First-principles data

compound	space group	system	functional	remark	result	observed
SnSi5N8	F-43m	-	HSE06	-	computed minimum direct energy gap 4.790 eV; harmonic average of the effective mass of holes over crystal directions 0.827 m_e; G_H 199.6 GPa; polycrystalline Young's modulus (Hill) 489.5 GPa; elastic modulus C11 458.8 GPa; elastic modulus C12 217.8 GPa	-
Mg2HgSSe2	Cmc21	-	GGA-PBEsol	-	computed minimum direct energy gap 1.503 eV	-
tetragonal SnGe2SiSe8	#81	-	PBE0-1/3	-	computed minimum direct energy gap 3.543 eV; median optical excitation energy 6.811 eV	-
monoclinic Nb2Re2S7Te	#6	+1.5% axial strain along [010] at fixed cross-section	rev-vdW-DF2	-	computed minimum direct energy gap 1.065 eV	-
Rb2VSeCl5	I4mm	on the lattice of Rb2NbSeCl5	r2SCANh	-	computed minimum direct energy gap 1.810 eV; median optical excitation energy 5.378 eV	-
tetragonal CsRbPb2Br6	#123	shear strain of +2.4% between the [110] and [001] directions	revTPSS	-	computed minimum direct energy gap 1.795 eV	-
monoclinic Sr2CaB2Se6	#12	at the lattice parameters of Ba2CaB2Se6	HSE06	-	computed minimum direct energy gap 2.493 eV; harmonic average of the effective mass of holes over crystal directions 0.612 m_e	-
orthorhombic In3Al2P3Sb2	#44	ε_[100] = -1%, uniaxial	HSE06	-	computed minimum direct energy gap 1.146 eV	-
HP-clinoenstatite MgSiO3	-	-	mBEEF	-	computed minimum direct energy gap 5.924 eV	MgSiO3 (enstatite, Pbca): band gap 8.8 eV (300 K, normal-incidence specular reflectance)
wurtzite-stannite Cu2CdGeS4	#31	ε_[001] = +0.8%, uniaxial	HSE06	-	computed minimum direct energy gap 1.767 eV; strain energy 0.357 meV atom⁻¹; tension-positive uniaxial stress 0.890 GPa	unstrained Cu2CdGeS4 (orthorhombic, Pmn21): band gap 2.05 eV
Lu6TeO12	R-3	on the lattice of Bi6TeO12	HSE06	-	computed minimum direct energy gap 4.081 eV	-
orthorhombic Se	#20	-	HSE06+D3(BJ)	-	computed minimum direct energy gap 2.064 eV	Se (P3221): smallest direct gap 1.95 eV (at an unstated temperature)
CaLaAuSSe2	Cmcm	at 4 GPa	M08-SO	-	computed minimum direct energy gap 4.075 eV	-
cubic Cd3SbCl3	#221	at the lattice parameters of Cd3SbBr3	HSE06	doubtful	computed minimum direct energy gap 0.915 eV	-
2H-CuAlO2	P63/mmc	+1.6% uniaxial strain along [11-20]	HSE06	-	computed minimum direct energy gap 3.979 eV; strain energy 2.089 meV atom⁻¹; tension-positive uniaxial stress 4.256 GPa	-
rhombohedral AgLi2InF6	#146	at the lattice parameters of NaLi2InF6	HSE06	-	computed minimum direct energy gap 4.151 eV	-
trigonal CsCdCoH6	#149	under 6 GPa	MN12-L	-	computed minimum direct energy gap 1.982 eV	-
monoclinic C2Br4	#14	under 2 GPa	HSE06+D3	-	computed minimum direct energy gap 4.483 eV; harmonic average of the effective mass of holes over crystal directions 2.057 m_e	-
orthorhombic ScAgHfS4	#74	ε_[010] = -2%, uniaxial	r²SCAN	-	computed minimum direct energy gap 1.026 eV	-
monoclinic C6H4Br2O2S	#7	under biaxial strain of +1% in the (001) plane	HSE06+D3(BJ)	-	computed minimum direct energy gap 4.224 eV; harmonic average of the effective mass of holes over crystal directions 4.645 m_e	-
β-FeSi2	-	-	HISS	-	computed minimum direct energy gap 2.089 eV	smallest direct gap 0.89 eV (β, single crystal, n-type, extrapolated to 0 K, photoconductivity)
C4H6Cl10Si4	P-1	-	HSEsol	-	computed minimum direct energy gap 6.411 eV	-
InAl4PSb4	I-4	at 1 GPa	HSE06	-	computed minimum direct energy gap 2.081 eV	-
cubic AgTaO3	-	at the lattice parameters of KTaO3	HSE06	-	computed minimum direct energy gap 3.740 eV; harmonic average of the effective mass of holes over crystal directions 1.492 m_e; G_H 101.2 GPa; polycrystalline Young's modulus (Hill) 260.9 GPa; elastic modulus C11 421.5 GPa; elastic modulus C12 97.56 GPa	-